Calculated properties

According to DFT-LDA, zinc-blende CdTe (F-43m) has an atomic volume of 33 A^3/atom. In the lab, it shows a volume of 34.01 Å³/atom (diffraction).

At the optB88-vdW level, the (110) surface of half-Heusler TiPtGe (F-43m) (10.5 Å film) (remark: doubtful: the gap is so narrow that the bands may be crossed or inverted) shows a calculated direct gap Eg,dir of 0.132 eV.

At the r2SCANh level, the (11-20) surface of La3YO6 (P3m1) (5.8 Å film) shows a calculated band gap of 3.6 eV.

According to r2SCAN meta-GGA, a Sb_As[0] center (site 1 of 3) in ordered InP0.2As0.6Sb0.2 (Cm) (simulation box of 30 atoms) has a mean radial shift ⟨Δr⟩ of the defect's first neighbours (negative if inward) of 0.134 Å and a greatest distance moved by any host atom of 0.157 Å.

At the GGA-PBE level, the (11-20) surface plane of Ti4InC2Sb (P-6m2) (6.4 Å slab) shows a work function Φ of 3.8 eV.

At the r2SCAN meta-GGA level, the (100) surface plane of hafnium tin oxide HfSnO4 (Cmmm) (6.7 Å slab) shows an electron affinity of 5.7 eV.

According to GGA-PBEsol, a neutral H interstitial in Pt2Si (I4/mmm) (24-atom cell) has a mean density of states in a window of roughly ±0.4 eV centred on EF of 0.288 states/eV per atom.

At the GGA-PBE level, a V_Al[0] center (site 5 of 5) in intermetallic Ti2NbAl5 (Pmm2) (biaxial ε∥ = -3% on (100) ≡ {100}_tet, 32 atoms/cell, μi from the pure elements) shows a formation energy E_f of 2.2 eV.

At the PET-MAD-S 1.6 (machine-learned potential) level, the (010) surface plane of M'-type YTaO4 (16.6 Å slab) shows a specific surface energy of 0.9 J/m^2.

At the PBE+D3(BJ) level, the cadmium lead oxide Cd2PbO4 (Fd-3m) shows a calculated band gap of 0.0 eV. Experiment gives Cd2PbO4 (amorphous) an optical gap of 1.8 eV.

At the WC level, an Y_Sr center in tetragonal SrC2 (I4/mmm) (1/8 substitution) (remark: doubtful: it includes the strain energy of another functional's geometry) shows a substitution energy of -0.4 eV.

According to r2SCAN+SOC, a N_i[0] center in tantalum niobium carbide Ta2NbC3 (P-3m1) (24-atom cell, μi = μi(pure element)) (remark: doubtful: it includes the strain energy of another functional's geometry) has a formation energy E_f of 4.0 eV.

According to r2SCAN meta-GGA, a Se_Sb center in ordered GaSb0.75P0.25 (P-43m) (dopant: Se, 16.7%) has a unit-cell edge length a of 5.946 Å, an average distance from the dopant site to its 4 nearest neighbors of 2.610 Å and a relative change in volume per atom of -0.839 %.

According to r2SCAN+D3(BJ), ordered AlTe0.375Se0.375S0.25 (Pm) has an average nearest-neighbor distance around Al (CN = 4) of 2.514 Å.

According to GGA-PBE, a Cl_O center (site 3 of 10) in tantalum vanadium oxide Ta3VO10 (Pm) (dopant: Cl, 5%) (remark: doubtful) has a highest spin magnetic moment among all atomic sites of 0.760 μ_B.

According to GGA-PBEsol, a V_In[0] center in a sheet of indium telluride InTe (simulation box of 36 atoms) has a thickness between the outermost atoms of 5.604 Å, a mean radial shift ⟨Δr⟩ of the defect's first neighbours (negative if inward) of -0.776 Å and a greatest distance moved by any host atom of 1.343 Å.

According to DFT-LDA, the (110) surface plane of intermetallic FePtNi2 (Pmmm) (8.4 Å slab) (remark: doubtful: it includes the strain energy of another functional's geometry) has a specific surface energy of 2.3 J/m^2.

According to AM05, luzonite-type InGa3P4 (P-43m) has an atomic volume of 22 A^3/atom.

According to GGA-PBE, a neutral Ga vacancy in In3GaO6 (R3) (40-atom cell) has a M_tot per cell of 2.999 μ_B and a highest spin magnetic moment among all atomic sites of 0.330 μ_B.

At the GGA-PBEsol level, the (100) surface plane of barium cobalt nickel arsenide BaCoNiAs2 (I-4m2) (6.1 Å slab) shows a magnetic moment per atom of 0.0 μB/atom.

At the r2SCAN+rVV10 level, the (100) surface plane of anti-Ruddlesden-Popper Ca4P2O (11.3 Å slab) shows a specific surface energy of 1.1 J/m^2.

At the PBE+D3(BJ) level, a Se_S[0] center (site 2 of 5) in ordered Hf0.75Zr0.25S1.25Se0.75 (Cm) (simulation box of 24 atoms) shows a mean radial shift ⟨Δr⟩ of the defect's first neighbours (negative if inward) of 0.024 Å and a greatest distance moved by any host atom of 0.027 Å.

According to GGA-PBEsol, the (100) surface of B11 TiAg (P4/nmm) (4.3 Å film) has a work function Φ of 3.9 eV.

According to r2SCAN+rVV10, a two-dimensional (2D) nanosheet of GeBiSbTe4 (R3m) (number of layers: 1) (remark: doubtful) has an ionisation energy of 5.3 eV.

At the GGA-PBE level, ordered Hf1.5Ti0.5N (Cc) shows a unit-cell edge length a of 6.397 Å, a unit cell dimension b of 10.75 Å and a cell length c of 6.070 Å.

According to GGA-PBEsol, a Ga_Ti center in titanium sulfide TiS2 (I4_1/amd) (1/8 substitution) has a calculated gap between the highest occupied and lowest unoccupied levels of 0.000 eV.

At the HSE06@PBE level, the (11-20) surface of rhombohedral BiAlO3 (R3c) (10.8 Å film) shows an ionisation energy of 6.7 eV.

At the PBE+D3(BJ) level, the (0001) surface plane of α-quartz GeO2 (P3_121) (9.6 Å slab) (remark: doubtful: it includes the strain energy of another functional's geometry) shows a specific surface energy of 0.7 J/m^2.

At the SevenNet-0 (machine-learned potential) level, intermetallic FeCoNi (P3m1) shows a compression modulus of 132 GPa. When FeCoNi (alloy, Fm-3m) is measured, the bulk modulus is 177 GPa (from single-crystal sound velocities).

At the GGA-PBE level, the (010) surface of ZrRuP (Pnma) (7.7 Å film) shows a work function Φ of 4.1 eV.

According to GGA-PBEsol, a neutral H interstitial in La5Sn3 (P63/mcm) (32-atom cell, La-rich) has a formation energy E_f of -1.1 eV.

At the GGA-PBE level, the (11-20) surface plane of ordered Ge0.25Si0.75 (P3m1) (3.9 Å thick hydrogen-passivated film) shows an electron affinity of 2.7 eV.